First-principles data

- KOsF6 [R-3m]: vdW-DF-C09 volume per atom 14.6 Å^3/atom [lab value: KOsF6 (R-3): volume = 15.14 Å³/atom (diffraction)]
- LuAlSn [P-6m2]: SCAN formation enthalpy -0.35 eV atom⁻¹
- ordered Ba₀.₇₅Sr₀.₂₅GaSi [P-6m2], uniaxial [0001] strain of -1.5%: PET-MAD-S 1.6 (machine-learned potential) E_strain 1.602 meV/atom, uniaxial stress σ (positive in tension) -1.314 GPa
- MgTiAuZn [F-43m]: PBEsol+SOC lowest ω_opt(Γ) (< 0 if imaginary) 103.0 cm-1
- ordered Sr₀.₇₅Ca₀.₂₅O [Cmmm]: PBEsol θ_D from elastic constants 474.8 K
- Hf2ZnN [C2/m]: HSE06 N(E) within ~0.4 eV of E_F 0.296 states/eV per atom
- Zn₃Pt₆CoNi₂ [C2/m]: PBEsol+SOC N(E) within ~0.4 eV of E_F 0.866 states/eV per atom, largest local spin magnetic moment μ_spin 1.807 μ_B, largest magnitude of the atomic orbital moment μ_L 0.120 μ_B
- ZrZnSn₂ [P4/mmm]: HSE06 computed band gap 0.00 eV
- Sr₆ZrO₈ [Fm-3m]: PBEsol isotropic Poisson ratio (VRH) 0.240, polycrystalline P-wave velocity 5.961 km s⁻¹, aggregate shear-wave velocity V_S 3.487 km s⁻¹, θ_D from elastic constants 446.5 K
- SnSi₄Ge₂C [Pm]: PET-OMAD-S (machine-learned potential) lowest ω_opt(Γ) (< 0 if imaginary) 66.02 cm-1
- CdO [I4/m]: r2SCAN (remark: without LO-TO splitting) highest-frequency Γ mode without LO–TO splitting 555 cm-1 [lab value: CdO (rocksalt, Fm-3m): highest zone-centre phonon = 262 cm⁻¹ (infrared measurements)]
- BaCu₄As₂ [Cmmm], at 5 GPa: HSE06 N(E) within ~0.2 eV of E_F 0.279 states/eV per atom
- Pb2SnS3 [Immm]: SCAN volume per atom 25.7 Å^3/atom
- KBaP [F-43m]: HSE06 electron band mass 0.27 m0
- K2Ta2SeS3 [P3m1]: SCAN+rVV10 formation enthalpy -1.25 eV atom⁻¹
- Rb₂KAlF₆ [P-3m1]: revTPSS (remark: doubtful: it includes the strain energy of another functional's geometry) formation enthalpy -3.12 eV atom⁻¹